Al$_{3}$NiPtRh (P4mm, No. 99) by r2SCAN meta-GGA -> density of states within about 0.2 eV of the Fermi energy 0.340 states/eV per atom
CaF2-type cobalt disilicide, pressure: 4 GPa by GFN1-xTB (tight binding) -> cell volume per atom 13 A^3/atom; vs experimental value: CoSi2 (Fm-3m) at ambient pressure: volume 12.87 Å³/atom (diffraction)
BGeLiO$_{4}$ (I$\bar{4}$, No. 82), +0.8% (001) biaxial strain by DFT (PBEsol) -> out-of-plane strain normal to (001) -0.803 %
AlB2-type hafnium diboride by DFT (PBEsol) -> bulk elastic modulus 264 GPa; vs experimental value: bulk modulus 282 GPa (powder, radial X-ray diffraction under pressure)